DFT results

Crystal	Symmetry	System	Method	Remark	Result	expt.
thorianite (ThO$_2$)	-	-	revTPSS	-	rigidity modulus μ of the isotropic aggregate 93.0 GPa; isotropic Young's modulus 241 GPa; orientation-averaged Poisson's ratio 0.295; elastic modulus C$_{11}$ 362 GPa; elastic modulus C$_{12}$ 113 GPa; elastic modulus C$_{13}$ 113 GPa	shear modulus 97.2 GPa (single crystal, 298 K), Young's modulus 250 GPa (298 K, isotropic average from single-crystal elastic constants), Poisson's ratio 0.28 (cubic), C11 367 GPa (cubic, single crystal, 298 K), C12 106 GPa (fluorite, single crystal)
rock-salt AgBr	Fm-3m	-	DFT (LDA)	of the electrons alone, at long wavelengths	real part of the refractive index 2.63; birefringence δ 0.000	refractive index 2.25 (printed as n_e)
TiBe12	I4/mmm	-	DFT (LDA)	-	a 7.206 Å; unit-cell edge length c 4.084 Å	a = 7.35, c = 4.19 Å (D2b, alternative cell to larger D2a cell)
K3Nb2AsSe11	Cc	-	LAK	-	mean atomic volume 30 A^3/atom	volume 27.76 Å³/atom (diffraction)
Cs4Ge(P2Se6)2	Pca21	-	DFT-PBE	it relaxed far from the starting structure	a 15.420 Å; b-axis lattice constant 7.792 Å; unit-cell edge length c 25.419 Å	a = 14.327, b = 7.62, c = 24.63 Å (293 K, diffraction, on the paper's own axes)
Cu3SbSe3	Pnma	on the r2SCAN structure	HSE06 with spin-orbit coupling	-	calculated smallest direct gap 1.47 eV	-
filled skutterudite LaRu$_4$Sb$_{12}$	-	-	DFT-r2SCAN	-	energy required to separate the solid into free neutral atoms 3.91 eV per atom	-
orthorhombic Al$_2$W$_3$O$_{12}$	-	-	r2SCAN+D3	D3 may have made this false	E$_f$ -2.6 eV per atom	-
europium iron garnet (Eu$_3$Fe$_5$O$_{12}$)	-	-	B3LYP	-	net magnetic moment μ 0.7 μB per atom	saturation moment per atom 0.139 μB (garnet)
orthorhombic PbCl$_2$	-	-	revPBE	-	mean atomic volume 43 A^3/atom	volume 25.91 Å³/atom (diffraction)
AgBiP$_2$S$_6$	P-1	geometry: r2SCAN-rVV10	r2SCAN+rVV10 with independent particles and HSE06's gap, where absorption reaches 1 per μm	by direct transitions alone, 0.64 eV above the indirect gap	calculated optical band gap 2.55 eV	band gap 1.7 eV (powder, 295 K, diffuse reflectance)
1T-TiSe$_2$	P-3m1	-	AM05	the same as without the splitting, since it is a metal in AM05	maximum phonon frequency at Γ with the non-analytical term correction 297 1/cm	-
CuAl2-type FeGe$_2$	-	-	vdW-DF2	in its own antiferromagnetic order	net magnetic moment μ 0.0 μB per atom	-
cotunnite-type SnCl$_2$	-	-	AM05	it relaxed far from the starting structure	calculated energy band gap 2.9 eV	band gap 3.9 eV
KSb$_5$S$_8$	Pc	-	DFT-r2SCAN	-	mean atomic volume 27 A^3/atom	-
c-BN	-	-	r2SCAN+D4	without LO-TO splitting	ω$_{max}$(Γ) 1051 1/cm	highest zone-centre phonon 1055 cm⁻¹ (zinc blende, UV Raman)
Co$_3$Sn$_2$S$_2$	R-3m	-	HSEsol	-	a 5.360 Å; unit-cell edge length c 13.132 Å	a = 5.369, c = 13.179 Å (shandite, hexagonal setting, powder XRD)
MnB$_4$	P2$_1$/c	-	r2SCAN+D4	-	rigidity modulus μ of the isotropic aggregate 268 GPa; isotropic Young's modulus 613 GPa; orientation-averaged Poisson's ratio 0.142; elastic modulus C$_{11}$ 565 GPa; elastic modulus C$_{12}$ 84.8 GPa; elastic modulus C$_{13}$ 112 GPa	-
rhombohedral B$_4$C	-	at the r2SCAN geometry	B3LYP	-	calculated energy band gap 3.0 eV	band gap 2.09 eV (optical measurements)
rock-salt KBr	Fm-3m	-	BEEF-vdW	-	v$_L$ 3.12 km/s; transverse speed of sound 1.78 km/s; characteristic Debye temperature Θ 170 K	longitudinal speed of sound 3.051 km/s (rock salt, single crystal, 300 K, Hill average of single-crystal constants, ultrasonic pulse), transverse speed of sound 1.685 km/s (NaCl structure, polycrystal, derived from elastic constants and density, VRH average), Debye temperature 177 K (rock salt)
Cs$_2$Cd$_3$Te$_4$	Ibam	-	HSE06, corrected for spin-orbit coupling	-	E$_f$ -0.9 eV per atom	-
rock-salt LaP	Fm-3m	at the r2SCAN geometry	G₀W₀@HSE06	-	calculated energy band gap 0.2 eV	-
Na2ZnGe2Se6	I4/mcm	-	HSEsol	-	calculated smallest direct gap 2.44 eV	-
Na2In2GeS6	Cc	-	MS2	-	mean atomic volume 26 A^3/atom	volume 25.07 Å³/atom (293 K, diffraction)